DFT results

At the r²SCAN level, monoclinic Zr$_4$AsTe$_5$ (space group C2/m, monoclinic) shows a volume of 27.8 Å^3/atom.

At the r²SCAN level, rhombohedral ordered Hg$_{0.5}$Cd$_{1.5}$Pb (space group R-3m, rhombohedral) shows a volume of 25.4 Å^3/atom.

According to r2SCAN+rVV10, Hg8Te7S (space group F-43m) has a volume of 33.5 Å^3/atom.

At the HSE06+D3 level, monoclinic GaZnAgSe$_3$ (space group Cm, monoclinic) shows a volume of 23.4 Å^3/atom.

According to r2SCAN+U, monoclinic CaCo$_3$P$_4$O$_{14}$ (space group P2$_1$/c, monoclinic) has a volume of 11.3 Å^3/atom.

At the r²SCAN level, rhombohedral Pt$_6$LaB$_2$ (space group R-3m, rhombohedral) shows a volume of 15.8 Å^3/atom.

According to HSE06, orthorhombic GaLuO$_3$ has a volume of 10.7 Å^3/atom.

According to r2SCAN+rVV10, trigonal ScAgSe$_2$ (space group P3m1, trigonal) has a volume of 23.5 Å^3/atom.

At the r²SCAN level, orthorhombic GaNiSc (space group Pnma, orthorhombic) shows a volume of 15.5 Å^3/atom.

According to r2SCAN+U, clinopyroxene CoCaGe$_2$O$_6$ has a volume of 12.0 Å^3/atom.

At the r2SCAN+rVV10 level, trigonal Pb$_2$As$_2$Te$_5$ (space group P-3m1, trigonal) shows a volume of 30.5 Å^3/atom.

According to r²SCAN, trigonal Zn$_2$MgAs$_2$ (space group P-3m1, trigonal) has a volume of 19.0 Å^3/atom.

According to r²SCAN, orthorhombic AlTi$_6$C$_4$ (space group Cmcm, orthorhombic) has a volume of 12.1 Å^3/atom.

At the r²SCAN level, Lu2FeAl3 (space group R-3m) shows a volume of 18.3 Å^3/atom.

At the r²SCAN level, Ba6PtAu (space group P-31c) shows a volume of 52.0 Å^3/atom.

According to r²SCAN, K3PS4 (space group Pnma) has a volume of 27.2 Å^3/atom. In experiments on K3PS4 (Pnma), the volume is 26.93 Å³/atom (diffraction).

According to r²SCAN, triclinic GaCuGeS$_3$ (space group P1, triclinic) (no spin) has a volume of 21.9 Å^3/atom.

According to r²SCAN, monoclinic Ti$_3$Ba$_3$O$_8$ (space group C2/m, monoclinic) has a volume of 14.0 Å^3/atom.

At the r2SCAN+rVV10 level, monoclinic C$_4$H$_4$N$_2$S$_2$ (space group P2$_1$/c, monoclinic) shows a volume of 12.1 Å^3/atom. In the lab, it shows a volume of 12.24 Å³/atom (100 K, diffraction).

According to r²SCAN, K3GaO3 (space group C2/m) has a volume of 17.7 Å^3/atom.

According to r²SCAN, orthorhombic Tl$_2$GeO$_3$ (space group Cmc2$_1$, orthorhombic) has a volume of 18.8 Å^3/atom.

According to r²SCAN, tetragonal Hf$_2$N (space group P4$_2$/mnm, tetragonal) has a volume of 15.4 Å^3/atom.

At the r²SCAN level, tetragonal NbZr$_4$N$_4$ (space group I4/m, tetragonal) shows a volume of 13.0 Å^3/atom.

At the r²SCAN level, cubic TlGd$_3$O (space group Pm-3m, cubic) shows a volume of 22.6 Å^3/atom.

According to r²SCAN, hexagonal MnDyO$_3$ (space group P6$_3$cm, hexagonal) has a volume of 12.3 Å^3/atom. Experiment gives MnDyO3 (P63cm) a volume of 12.64 Å³/atom (diffraction).

At the r2SCAN+U level, UO3 (space group Pm-3m) shows a volume of 17.8 Å^3/atom. In the lab, it shows a volume of 17.82 Å³/atom (diffraction).

According to HSE06+D3, tetragonal InNaTe$_2$ (space group I4/mcm, tetragonal) has a volume of 28.5 Å^3/atom. Measurements on it find a volume of 31.53 Å³/atom (diffraction).

According to r2SCAN+rVV10, monoclinic Mg$_3$CaSi$_4$O$_{12}$ (space group C2, monoclinic) has a volume of 10.7 Å^3/atom.

According to r²SCAN, orthorhombic InZrMg (space group Amm2, orthorhombic) has a volume of 21.8 Å^3/atom.

According to r²SCAN, trigonal UCr$_2$O$_6$ (space group P-31m, trigonal) has a volume of 11.1 Å^3/atom. Measurements on it find a volume of 11.07 Å³/atom (diffraction).

According to r²SCAN, tetragonal ordered Mg$_{0.75}$Zn$_{0.25}$Se (space group I-42m, tetragonal) has a volume of 25.4 Å^3/atom.

According to r²SCAN, monoclinic Nb$_2$Ta$_2$C$_3$ (space group C2/m, monoclinic) has a volume of 12.5 Å^3/atom.